Task: estimate the the study of a defect (r²SCAN+rVV10, against HSE06's band edges) result for a vanadium atom occupying an In lattice site in MgIn2SnAs4 (I-42m, #121).
Answer: defect formation energy (DFE) with EF at the center of the band gap, under defect-favoring growth conditions 1.20 eV

Q: What does r²SCAN give for Sc4GeTe4 (C2/m)?
A: The net magnetization is 0.00 μB per atom.

Task: estimate the r²SCAN result for Mg2GeSiP4 (I-4, #82).
Answer: G-modulus 36 GPa and Young's modulus E 94 GPa

Task: estimate the PBEsol result for Sc6AsSe5 (C2/m).
Answer: volumetric mass density 5.19 g cm⁻³, decomposition energy (negative if stable) 18 meV/atom and density of states at the Fermi level 0.52 per eV per atom

Task: estimate the r²SCAN result for Lu2MoTc3 (P63/mmc, #194).
Answer: volumetric mass density 11.39 g cm⁻³, decomposition energy (negative if stable) -4 meV/atom, atomization energy per atom 5.73 eV atom⁻¹ and density of states at the Fermi level 0.70 per eV per atom

Q: What does r²SCAN give for HoRh6GeSi3 (P-6m2, #187)?
A: The volumetric mass density is 9.72 g cm⁻³, the decomposition energy (negative if stable) is 28 meV/atom and the density of states at the Fermi level is 0.32 per eV per atom.

Q: What does evGW0 give for hexagonal La2O3?
A: The calculated bandgap is 6.09 eV.
In experiments on La2O3 (P-3m1), the band gap is 6.0 eV (approximate).

Q: What does r²SCAN give for HgInAsSe (R3m, #160)?
A: The volumetric mass density is 6.72 g cm⁻³, the decomposition energy (negative if stable) is 11 meV/atom and the atomization energy per atom is 2.41 eV atom⁻¹.

Task: estimate the r²SCAN result for Er3PdSn3 (C2/m, #12) (remark: 4f moments left out).
Answer: net magnetization 0.00 μB per atom

Task: estimate the r²SCAN+rVV10 result for Zr3AsTe3 (Cm, #8).
Answer: G-modulus 41 GPa and Young's modulus E 104 GPa

Q: What does r²SCAN give for Ta7Nb8C16Bi (P-1, #2)?
A: The G-modulus is 202 GPa and the Young's modulus E is 493 GPa.

Q: What does r²SCAN give for Sc17Mo3ReO36 (P1)?
A: The B0 is 187 GPa.

Q: What does r²SCAN give for Sc7CrHf16N16 (Fmmm, #69)?
A: The max. atomic moment is 2.56 μ_B, the magnetic polarization J is 0.00 T, the modulus of the electron spin polarization P(EF) is 0.00 % and the magnetic energy difference ΔE = E_other − EFM (lowest-energy other order) is -27 meV per magnetic atom.

Q: What does r²SCAN give for Sc5CN4 (I4/m, #87)?
A: The formation enthalpy is -1.76 eV atom⁻¹.

Task: estimate the r²SCAN result for Mn3GaVSe8 (R3m).
Answer: volumetric mass density 5.25 g cm⁻³, decomposition energy (negative if stable) 39 meV/atom, atomization energy per atom 3.63 eV atom⁻¹ and density of states at the Fermi level 0.40 per eV per atom

Task: estimate the r²SCAN result for Fe3Pt4Ga (P4/mmm, #123) (elements: metals).
Answer: lowest E_f (antisite pair) -0.35 eV

Task: estimate the r²SCAN result for nickeline (NiAs) (P63/mmc).
Answer: net magnetization 0.00 μB per atom

Q: What does r²SCAN+U give for Ca10AlTi8NbSi10O50 (P-1, #2)?
A: The formation enthalpy is -3.36 eV atom⁻¹.

Q: What does r²SCAN give for Y6Ir5 (Immm, #71) (face: (0 1 0), rich: Y)?
A: The surface formation energy of the most stable termination of the (010) facet at the upper limit of the yttrium chemical potential is 1.21 J/m2.

Q: What does LDA give for Sc4HfN4 (I4/m)?
A: The net magnetization is 0.00 μB per atom.

Q: What does HSE06 give for SiAsS (P-1, #2)?
A: The calculated smallest direct gap is 2.49 eV and the calculated band gap including spin-orbit coupling is 2.04 eV.

Task: estimate the r²SCAN result for Ca3Pt3Ga (Cmcm, #63).
Answer: G-modulus 31 GPa and Young's modulus E 81 GPa

Task: estimate the r²SCAN result for Sr2CuO2Br (R-3m, #166).
Answer: V/N 22.2 A^3/atom
When Sr2CuO2Br (R-3m) is measured, the volume is 22.21 Å³/atom (diffraction).

Task: estimate the r²SCAN result for MnCuAl2 (I4/mmm, #139).
Answer: formation enthalpy -0.22 eV atom⁻¹

Task: estimate the LDA result for HfCoAl2 (Cmcm, #63) (elements: metals).
Answer: lowest E_f (antisite pair) 1.69 eV

Q: What does r²SCAN+rVV10 give for HgCd2Se2S (Cmc21, #36)?
A: The formation enthalpy is -0.56 eV atom⁻¹.

Task: estimate the r²SCAN result for PdCd8Zn7Si16P32 (I-4, #82).
Answer: G-modulus 48 GPa and Young's modulus E 121 GPa

Q: What does the study of a defect (r²SCAN, against HSE06's band edges) give for Fe at an interstitial site (Fe_i) in BeZnSi2P4 (I-4, #82)?
A: The defect formation energy (DFE) with EF at the center of the band gap, under defect-favoring growth conditions is 2.15 eV and the interstitial formation energy at mid-gap (elemental reference) is 1.88 eV.

Q: What does r²SCAN give for Cu2Al2TeS3(101) (C2, #5)?
A: The non-dissociative H2 adsorption energy with the r2SCAN functional is -0.05 eV.

Task: estimate the r²SCAN result for FeCo6Ga3 (P21/m, #11).
Answer: max. atomic moment 3.04 μ_B, magnetic polarization J 1.13 T, modulus of the electron spin polarization P(EF) 25 % and magnetic energy difference ΔE = E_other − EFM (lowest-energy other order) 19 meV per magnetic atom

Q: What does r²SCAN give for TmPtGa5(101) (P4/mmm, #123)?
A: The specific surface energy is 1.02 J/m2.

Task: estimate the r²SCAN for the defects, against the other code's G0W0 band edges result for Sr4Ga6O13 (Iba2).
Answer: p-type limit of EF − EV(G0W0) 1.21 eV